First-principles data

| formula | symmetry | case | method | remark | result | measured |
|---|---|---|---|---|---|---|
| Cu$_4$GeSiO$_8$ | P3m1 | - | GGA-PBEsol | - | density 5.441 g/cm³; mean distance to the nearest neighbour 1.809 Å; lattice constant a 5.891 Å; lattice constant c 4.903 Å; mean distance from the Cu site to its 6 nearest neighbours 2.104 Å | - |
| yttrium scandium indium nitride (YSc$_2$In$_2$N$_5$) | Immm | +0.8% biaxial strain parallel to (001) | MACE-MPA-0+D3(BJ) (machine-learned potential) | - | volume 12.6 Å³ per atom | - |
| TiO$_2$-II | - | - | GW (G0W0 from PBE) | - | computed band gap 4.09 eV | TiO2 (Pbcn): band gap 3.18 eV (powder, nanostructure, valence-loss EELS and UV-VIS diffuse reflectance) |
| SnSSe | P3m1 | +1.2% uniaxial strain along [1-100] | PBE0@PBE | - | computed band gap 1.86 eV | SnSSe (alloy, P-3m1): band gap 1.59 eV (nanostructure, diffuse reflectance) |
| Si$_4$GeSn$_3$ | Cm | +2.4% biaxial strain parallel to (001) | GGA-PBE | - | volume 26.9 Å³ per atom | - |
| GeSi$_4$C$_4$Sn | Imm2 | +1.5% biaxial strain parallel to (001) | GGA-PBEsol | - | longest distance from Sn to its first shell of neighbours 2.160 Å; strain normal to the (001) plane -1.334 % | - |
| Ni4N | P-43m | - | GGA-PBEsol | - | density of states within about 0.2 eV of the Fermi level 0.898 states/eV per atom | - |
| 2H-SiC | - | - | GGA-PBEsol | - | energy relative to the Cm structure -848.5 meV/atom | - |
| Na2Zn | I4/mcm | - | DFT-LDA | doubtful: it relaxed to a cell whose proportions differ from the given one's by over 8% | volume 23.3 Å³ per atom | - |
| Pb$_2$TeSe | Pmc2$_1$ | - | rVV10 | - | volume 33.5 Å³ per atom | - |
| NaBBr4 | Cmcm | - | GGA-PBEsol | - | energy of formation -0.97 eV per atom | - |
| ilmenite-type MnSnO3 | R-3 | at 9 GPa | GGA-PBEsol | - | change in volume -5.150 % | - |
| intermetallic AgCuAl$_2$ | Pmm2 | - | EAM (force field) | doubtful: it relaxed to a cell whose proportions differ from the given one's by over 8% | bulk modulus 112 GPa | - |
| Au | Im-3m | - | AM05 | doubtful | density of states within about 0.2 eV of the Fermi level 0.272 states/eV per atom | - |
| scandium yttrium nitride (Sc$_5$YN$_6$) | P2/m | - | r2SCAN meta-GGA | doubtful: it includes the strain energy of another functional's geometry | energy of formation -2.12 eV per atom | - |
| CuAlGeSe$_4$ | I$\bar{4}$ | -1% biaxial strain parallel to (100) | PET-MAD-S 1.6 (machine-learned potential) | - | volume 23.2 Å³ per atom | - |
| Nb$_4$CN$_2$ | I4/mmm | - | GGA-PBEsol | - | density of states within about 0.2 eV of the Fermi level 0.471 states/eV per atom | - |
| MgHgNF | P3m1 | - | GGA-PBE | without LO-TO splitting | top optical phonon 537 cm⁻¹ | - |
| indium scandium nitride (InSc$_3$N$_4$) | Pmm2 | +1% biaxial strain parallel to (001) | GGA-PBE | - | energy relative to the unstrained cell 1.709 meV/atom; mean in-plane stress, positive in tension 1.929 GPa | - |
| B2 TiCu | - | - | PET-OMat-S (machine-learned potential) | - | volume 14.6 Å³ per atom | TiCu (P4/mmm): volume 14.08 Å³/atom (diffraction) |
| molybdenum cobalt silicide (MoCoSi) | F$\bar{4}$3m | - | GGA-PBEsol | - | energy of formation -0.25 eV per atom | - |
| Mg5Sn2O7 | C2/m | on the lattice of Mg5Zn2O7 | GGA-PBEsol | - | computed smallest direct gap 0.554 eV | - |
| CoPd2Ni | Pmm2 | - | r2SCAN+rVV10 | - | density of states within about 0.2 eV of the Fermi level 0.790 states/eV per atom; mean Fermi velocity 3.760 10⁵ m/s; spin polarisation near the Fermi level -69.83 %; largest spin moment on one atom 2.135 μB | - |
| Rb2PtF6 | P-3m1 | +2.25% shear strain between [11-20] and [1-100] | r2SCAN meta-GGA | - | energy relative to the unstrained cell 0.451 meV/atom; shear stress 0.392 GPa | - |
| palladium sulfide (PdS) | P6$_3$mc | - | r2SCAN meta-GGA | - | computed band gap 0.00 eV | PdS (P42/m): band gap 1.6 eV |
| chromium gallium arsenide (Cr$_2$GaAs) | P2$_1$ | - | r2SCAN meta-GGA | doubtful: it includes the strain energy of another functional's geometry | energy of formation 0.07 eV per atom | - |
| magnesium cadmium zinc sulfide (MgCd$_4$ZnS$_6$) | P3m1 | - | GGA-PBEsol | - | elastic constant C13 45.89 GPa; elastic constant C33 104.7 GPa; elastic constant C44 16.09 GPa; Poisson's ratio (Hill average) 0.365; longitudinal speed of sound in a polycrystal 4.501 km/s; transverse speed of sound in a polycrystal 2.076 km/s | - |
| titanium selenide (TiSe) | P6$_3$/mmc | lattice fixed to that of TiTe | GGA-PBE | - | density of states within about 0.2 eV of the Fermi level 1.002 states/eV per atom | - |
| Cd$_3$SSe$_2$ | I$\bar{4}$m2 | - | Stillinger-Weber (force field) | - | bulk modulus 56 GPa | - |
| LuOCl | P4/nmm | - | HSE06@PBE | - | computed smallest direct gap 6.395 eV | - |
| intermetallic MgAg$_2$Cd | Fm$\bar{3}$m | - | vdW-DF-C09 | without LO-TO splitting | top optical phonon 232 cm⁻¹ | - |
| gallium aluminum antimonide (GaAlSb$_2$) | P3m1 | - | r2SCAN meta-GGA | - | volume 29.2 Å³ per atom | - |